- Cs₂CaCd₂S₄ [C2/m], +2.4% uniaxial strain along [100]: r2SCAN unit cell dimension a 16.44 Å, cell parameter along the b axis 4.213 Å, lattice constant c 8.121 Å, D_calc 4.095 g/cm3, average distance from each atom to its closest neighbor 2.791 Å, shortest Cd–neighbor distance in the first coordination shell 2.476 Å
- SnCSi [P3m1]: PBEsol atomic volume 16.8 Å3/atom
- Ca₃S₂Se [Immm]: HSE06 (remark: doubtful: it includes the strain energy of another functional's geometry) heat of formation -2.26 eV per atom
- MgScZr [P3m1]: PBEsol heat of formation 0.01 eV per atom
- Rb₂ZnGeTe₄ [I4̄2m]: HSE06 unit cell dimension a 8.900 Å, lattice constant c 7.108 Å, D_calc 4.833 g/cm3, average distance from each atom to its closest neighbor 2.856 Å
- CdGa₂O₄ [P4̄2m], +1.2% biaxial strain in the (001) plane: GFN1-xTB (tight binding) atomic volume 15.0 Å3/atom
- Nb3Pd [Cmmm]: PBEsol density of states N(E) averaged over approximately EF ± 0.2 eV 0.824 states/eV per atom, average Fermi velocity 4.627 10⁵ m/s, polarization-averaged intraband plasma energy 6.095 eV, (ρλ)_avg over directions 7.662 10⁻¹⁶ Ω m²
- MgBi₂F₈ [C2/m]: PBEsol calculated band gap Eg 4.70 eV
- Al₄Se₃S₂ [C2/m], on the lattice of In4Se3S2: r2SCAN density of states N(E) averaged over approximately EF ± 0.2 eV 0.271 states/eV per atom
- YScSi [I4/mmm]: r2SCAN K0 79 GPa
- InGaTe2 [P4/mmm], at 3 GPa: PBEsol phonon resistivity ρph perpendicular to c at T = 300 K 18.69 μΩ cm, phonon contribution to the c-axis resistivity at 300 K 16.68 μΩ cm, total EPC strength λ 0.647, electronic mean free path at T = 300 K 8.205 nm
- Sc3LaAl8 [P3m1]: PBEsol electrical resistivity at 300 K 35.4 μΩ cm
- Rb₄Na₂PAs [P6̄m2]: r2SCANh calculated smallest direct gap 0.963 eV
- PdPbF₆ [R3̄], -1% biaxial strain in the (0001) plane: PBEsol (remark: doubtful: two programs disagree under PBEsol) atomic volume 16.0 Å3/atom
- Na₂HOCl [P2₁/m]: HSE06 calculated band gap Eg 5.65 eV
- ZnAl₂SnO₆ [R3]: r2SCAN atomic volume 9.7 Å3/atom
- BeHgSn₂As₄ [I4̄2m]: ωB97X calculated smallest direct gap 4.272 eV
- IrSnTe [P2₁/c], -1.5% biaxial strain in the (001) plane: r2SCAN (remark: doubtful: two programs disagree under PBEsol) strain energy 8.835 meV atom⁻¹
- Ru₂B₃ [P6₃/mmc]: PBEsol atomic volume 9.2 Å3/atom; vs measured: volume = 9.36 Å³/atom (diffraction)
- Ta8Ag [I4/mmm]: HSE06 heat of formation 0.07 eV per atom
- Co₂AlGe₂ [P3̄m1], +1% biaxial strain in the (0001) plane: WC density of states N(E) averaged over approximately EF ± 0.2 eV 0.367 states/eV per atom
- BaPdInSn [R3m]: SCAN calculated band gap Eg 0.00 eV
- AuNbF₆ [Fm3̄m]: PBEsol (remark: doubtful: two programs disagree under PBEsol) lowest ω_opt(Γ) (< 0 if imaginary) -40.95 cm^-1
- ordered Bi₂Te₂.₂₅S₀.₇₅ [Pm]: HSE06+D3(BJ) (remark: doubtful) electron effective mass 0.25 m_0